With HSE06, we obtain for ordered In0.25Ga0.75P0.75As0.25 [Pm] a theoretical VBM–CBM gap of 1.78 eV.
Calculations on Hf4Ta4MnRu7 [P-43m] with HSE06 yield a theoretical VBM–CBM gap of 0.00 eV.
With r²SCAN, we obtain for the (001) surface of Ba2Cu4Zn5 [C2/m] (6.2 Å film) a theoretical VBM–CBM gap of 0.00 eV.
Calculations on La3As2S [P-3m1] with r²SCAN yield a theoretical VBM–CBM gap of 0.00 eV.
With TASK, we obtain for the (100) surface of IrB [Cmcm] (10.1 Å film) a theoretical VBM–CBM gap of 0.00 eV.
Calculations on In2BiSe [Fddd] with HSE06 yield a theoretical VBM–CBM gap of 0.00 eV.
Calculations on the (11-20) surface of RhAl3S6 [R-3] (6.0 Å film) with HISS yield a theoretical VBM–CBM gap of 1.82 eV.
With r²SCAN, we obtain for Ni2Zr3Ge4 [C2/m] a theoretical VBM–CBM gap of 0.00 eV.
In the lab, bulk TiSi2 (ε) shows a band gap of 0 eV (metallic, no gap). With HSE06, we obtain for the (0001) surface of C40 TiSi2 [P6_222] (10.9 Å film) a theoretical VBM–CBM gap of 0.00 eV.
Calculations on the (100) surface of RbNa4I5 [C2/m] (13.4 Å film) with HSE06 yield a theoretical VBM–CBM gap of 4.21 eV.
With HSE06, we obtain for the (11-20) surface of Sc4GaGeC2 [P-6m2] (8.2 Å film) a theoretical VBM–CBM gap of 0.00 eV.
Calculations on the (110) surface of BaCaZn [C2/m] (8.5 Å film) with r²SCAN+SOC yield a theoretical VBM–CBM gap of 0.00 eV.
With GGA-PBEsol, we obtain for the (100) surface of Ag2Zn3Ga2 [C2/m] (17.3 Å film) a theoretical VBM–CBM gap of 0.00 eV.
With HSE06, we obtain for ordered Sn0.5Ge0.25Si0.25 [P-3m1] a theoretical VBM–CBM gap of 0.00 eV.
With vdW-DF3-opt2, we obtain for the (110) surface of Pd2P [Fm-3m] (10.0 Å film) a theoretical VBM–CBM gap of 0.00 eV.
Calculations on ZnPb3S4 [P-1] with GGA-PBEsol yield a theoretical VBM–CBM gap of 0.65 eV.
With r²SCAN, we obtain for K2CuVSe4 [Fddd] a theoretical VBM–CBM gap of 1.18 eV.
Measurements on bulk ZnTe (sphalerite, F-43m) find a band gap of 2.25 eV (at Γ). Calculations on the (110) surface of ZnTe (8.6 Å film) with HSE06@PBE yield a theoretical VBM–CBM gap of 2.64 eV.
Calculations on a (10-10) film of Pt3GeBi5 (about 11 Å thick (on the ordered crystal's own axes), with Sn for the outermost Bi) with GGA-PBEsol yield a theoretical VBM–CBM gap of 0.00 eV.
With r²SCAN, we obtain for Ba3Sr2CaPd3Ag3 [C2] a theoretical VBM–CBM gap of 0.00 eV.
Calculations on the (100) surface of SrLaGe4 [I-4m2] (11.2 Å film) with HSE06 yield a theoretical VBM–CBM gap of 0.00 eV.
Calculations on the (10-10) surface of PtAs [P6_3/mmc] (10.1 Å film) with HSE06 yield a theoretical VBM–CBM gap of 0.00 eV.
Calculations on the (110) surface of Ti4FeRh [P4/mmm] (4.2 Å film) with vdW-DF2 yield a theoretical VBM–CBM gap of 0.00 eV.
With r²SCAN+SOC, we obtain for the (010) surface of Sr2IrAuIn4 [Amm2] (11.2 Å film) a theoretical VBM–CBM gap of 0.00 eV.
Calculations on the (101) surface of Ti4CoBi2 [I4/mcm] (8.7 Å film) with HSE06 yield a theoretical VBM–CBM gap of 0.00 eV.
Calculations on Mo3FeS4 [P-1] with PBEsol+DMFT yield a theoretical VBM–CBM gap of 0.00 eV.
With HSE06, we obtain for Hf2Zn [I4/mmm] a theoretical VBM–CBM gap of 0.00 eV.
With HSE06, we obtain for the (010) surface of ordered In0.25Ga0.75As0.25Sb0.75 [Cm] (11.0 Å film) a theoretical VBM–CBM gap of 0.00 eV.
With HSE06, we obtain for a (100) film of YIn6 (about 10 Å thick) a theoretical VBM–CBM gap of 0.00 eV.
With HSE06, we obtain for Pb2Ca2SbBiS [I4mm] a theoretical VBM–CBM gap of 1.01 eV.
When WSSe (P3m1) is measured, the optical gap is 1.89 eV (film, 1 layer, 4 K, reflectance contrast and photoluminescence). With HSE06+D3(BJ), we obtain for a two-dimensional crystal of WSSe [Pnma] (1 layer) a theoretical VBM–CBM gap of 2.18 eV.
With GGA-PBEsol, we obtain for ordered NaInAs0.75P0.25 [P1] a theoretical VBM–CBM gap of 0.24 eV.